Calculated properties

ReB2-type WB2 (space group P63/mmc) was studied in DFT (r2SCAN), where its formation energy from the elements equals -0.36 eV/atom.
tetragonal rubidium mercury fluoride (Rb$_2$HgF$_4$) (space group #139) was studied in r²SCAN+rVV10, where its magnetization M equals 0.00 μB/atom.
Within hybrid DFT (HSE06), orthorhombic P$_3$N$_5$ (space group #44) is found to have a formation energy from the elements of -0.09 eV/atom. When P3N5 (phase not stated) is measured, the formation enthalpy is -71.4 kcal/mol (298 K).
Within time-dependent r²SCAN, rhombohedral BiAlO3 (space group R3c) is found to have a TDDFT principal electron energy-loss peak position of 22.1 eV.
Within r²SCAN with independent particles and HSE06's gap, at 589 nm, TlLaSe4 (space group P4/n) (gap: HSE06, wavelength: 589, thickness: 500) is found to have a refractive index n at 589 nm (below the direct band gap) of 3.27 and a birefringence Δn at 589 nm for a photon energy below the direct gap of 0.445.
trigonal Pt-In compound Pt$_2$In$_3$ (space group #164) was studied in r²SCAN+rVV10, where its ρ equals 12.29 g/cm³, its ΔE vs. competing phases equals 0 meV/atom, its cohesive energy of the solid equals 4.63 eV/atom and its density of states at the Fermi level equals 0.20 per eV per atom.
hexagonal Y2O2S (space group P-3m1) was studied in PBE0, where its DFT-PBE0 energy gap E$_g$ equals 4.87 eV. Experiment gives it a band gap of 4.8 eV.
ZnBe4S5 (space group Cm) (temperature: 300, bands: hse06, carriers: holes, doping: 19) was studied in r²SCAN's bands fitted to HSE06's (with spin-orbit coupling), where its HSE06+SOC band gap of the bands used equals 3.96 eV.
trigonal NaAlSi$_2$S$_6$ (space group #145) was studied in DFT (r2SCAN), where its ρ equals 2.15 g/cm³, its ΔE vs. competing phases equals 28 meV/atom and its cohesive energy of the solid equals 4.18 eV/atom.
Within r²SCAN+rVV10, Al2TeS4 (space group P42/mnm) is found to have a formation energy from the elements of -0.87 eV/atom.
wulfenite (PbMoO$_4$) (space group #88) was studied in DFT (r2SCAN), where its mean longitudinal optical phonon energy ħω_LO equals 37 meV.
Within DFT (r2SCAN), SrCaTl14 (space group P4/mmm) is found to have a magnetization M of 0.00 μB/atom.